DFT results

At the DFT-HSE06 level, Pb8S3Se5 in Pm (-0.8% biaxial strain in the (001) plane) shows a theoretical smallest direct gap of 0.733 eV.
At the DFT-PBE level, PtNiGe2 in Pmc21 (+0.5% uniaxial strain along [100]) shows a longest distance from Pt to its first shell of neighbours of 2.926 Å and a mean transverse strain of -0.167 %.
At the PET-OMat-S (machine-learned potential) level, FeCo2NiB4 in Pm, monoclinic (-1% biaxial strain in the (010) plane) shows a volume of 7.8 Å³ per atom.
As measured, SnTe (Fm-3m) has a volume of 31.11 Å³/atom (diffraction). At the RPBE level, rock salt SnTe shows a volume of 34.1 Å³ per atom.
Experimentally, TaNi3 (Pmmn) has a = 4.24, b = 5.1, c = 4.52 Å (diffraction, on the paper's own axes). According to DFT-PBE, orthorhombic TaNi3 (+0.5% uniaxial strain along [001]) has a lattice constant a of 4.243 Å, a lattice constant b of 5.107 Å, a lattice constant c of 4.575 Å, a density of 11.96 g/cm³, a mean distance to the nearest neighbour of 2.540 Å and a shortest distance from Ta to its first shell of neighbours of 2.557 Å.
According to DFT-PBE, RuCo4Si10 in Immm, orthorhombic (+0.75% biaxial strain in the (001) plane) has a volume of 13.4 Å³ per atom.
According to DFT-PBEsol, Pu2C3-type La2C3 (-1% uniaxial strain along [111]) (remark: doubtful: the cells may differ in a second way, such as a distortion that only some of them made, so their differences needn't come from the stated change) has a density of states within about 0.4 eV of the Fermi level of 0.486 states/eV per atom.
At the PBE+D3(BJ) level, Ga2AlAs3 in P3m1 shows a volume of 23.1 Å³ per atom.
At the DFT (LDA) level, WMoSeTe2S in P3m1, trigonal (+1.5% biaxial strain in the (0001) plane) (remark: doubtful: it includes the strain energy of another functional's geometry) shows an energy relative to the unstrained cell of 18.40 meV/atom.
According to PW91, a sheet of PbSe (on the lattice of SnSe) (remark: doubtful: a control may not isolate what it is meant to, or may not be quite as described) has a theoretical smallest direct gap of 1.149 eV.
Experimentally, unstrained Mg3As2 (cubic, Ia-3) has a band gap of 2.6 eV. According to PBE0, Mg3As2 in P-3m1, trigonal (on the lattice of Mg3Sb2) has a theoretical band gap of 1.32 eV.
According to DFT-PBE, Pt2Cu3Al3 in P-6m2, hexagonal has a volume of 15.1 Å³ per atom.
According to DFT-PBE, TaNbC2 in P-6m2, hexagonal (+1.5% biaxial strain in the (0001) plane, other dimensions held) has a mean distance to the nearest neighbour of 2.292 Å, a shortest distance from Ta to its first shell of neighbours of 2.289 Å and a longest distance from Ta to its first shell of neighbours of 2.299 Å.
According to DFT-PBE, HfZrVN3 in P-3m1, trigonal (P-3m1 order with 33% unlike pairs) (remark: doubtful) has an energy relative to the P3m1 order of 0.772 meV/atom.
According to GFN1-xTB (tight binding), Ge3SiC2 in P3m1, trigonal (remark: without LO-TO splitting) has a top optical phonon of 976 cm⁻¹.
At the SevenNet-l3i5 (machine-learned potential) level, Sc2O2Te in I4/mmm, tetragonal (remark: without LO-TO splitting) shows a top optical phonon of 489 cm⁻¹.